First-principles data

## cubic Ir1 Sc2 Zn1 [Fm-3m, No. 225]
r2SCAN meta-GGA results
mean atomic volume: 17.3 Å3/atom

## Ga3AlN4 [R3m], +1.6% uniaxial strain along [11-20]
PET-OMat-S (machine-learned potential) results
E(ε) − E(0): 2.617 meV atom⁻¹
σ<sub>uniaxial</sub> (tensile > 0): 4.514 GPa

## rhombohedral In1 Pb1 Sb2 [R-3m, No. 166]
HISS results
mean atomic volume: 29.2 Å3/atom

## orthorhombic Al1 Ni5 [Cmmm, No. 65], -3% [001] uniaxial strain
PBEsol+DMFT results
largest paramagnetic-state d-shell local moment at long times: 0.200 Bohr magnetons
largest instantaneous d-electron local moment: 1.024 Bohr magnetons
quasiparticle mass renormalization: 1.813

## rhombohedral In1 Sr5 [R32, No. 155]
r2SCAN meta-GGA results
isotropically averaged Drude plasma energy: 1.908 eV
bare in-plane plasma frequency ω<sub>p</sub>,ab: 1.819 eV
c-axis Drude plasma frequency: 2.076 eV
direction-averaged ρλ: 30.56 10⁻¹⁶ Ω m²
bulk resistivity × MFP, basal plane: 35.14 10⁻¹⁶ Ω m²
ρλ product along [001]: 24.24 10⁻¹⁶ Ω m²

## monoclinic Cs1 F4 O2 Os1 Rb1 [Cm, No. 8], -3% equibiaxial strain in (001)
GGA-PBEsol results
calculated energy gap: 1.15 eV

## orthorhombic Be3 Hg1 S2 Se2 [Pmm2, No. 25], +0.8% equibiaxial strain in (001)
SCAN+rVV10 results
E(ε) − E(0): 0.850 meV atom⁻¹
mean in-plane normal stress in the tension-positive convention: 0.959 GPa

## monoclinic Ba2 Cu2 Hf1 S4 Se1 [C2/m, No. 12]
GGA-PBEsol results
mean atomic volume: 22.0 Å3/atom

## rhombohedral Ga1 In3 Mg2 O8 [R-3m, No. 166]
EV93 results
calculated energy gap: 2.57 eV

## triclinic In4 Pd7 Pt1 [P-1, No. 2]
GGA-PBEsol results
formation energy from the elements: -0.51 eV atom⁻¹

## FrCsAgScCl6 [F-43m]
PBEsol+SOC results
compression modulus: 32 GPa

## L12 TiZn3 [Pm-3m]
GGA-PBEsol results
calculated energy gap: 0.00 eV

## tetragonal N2 Sr1 Ti1 [P4/nmm, No. 129]
GGA-PBEsol results
calculated direct gap E<sub>g</sub>,dir: 0.718 eV
experimental value: band gap = 1.63 eV (polycrystal, optical absorption edge)

## rhombohedral Al1 In1 N2 [R-3m, No. 166], +2.4% equibiaxial strain in (0001)
DSH results
calculated direct gap E<sub>g</sub>,dir: 3.028 eV
experimental value: Al0.5In0.5N (alloy, wurtzite, P63mc): optical gap = 2.56 eV (film, sputtered on sapphire, degenerate n-type 10^20-10^21 cm-3, Burstein-Moss shifted)

## orthorhombic Al1 As4 B1 In2 [Amm2, No. 38], pressurized to 4 GPa
r²SCAN+D3(BJ) results
mean atomic volume: 21.6 Å3/atom

## trigonal C1 Ge9 Sn2 [P3m1, No. 156]
N12 results
N(E) within ~0.4 eV of E<sub>F</sub>: 0.134 states/eV per atom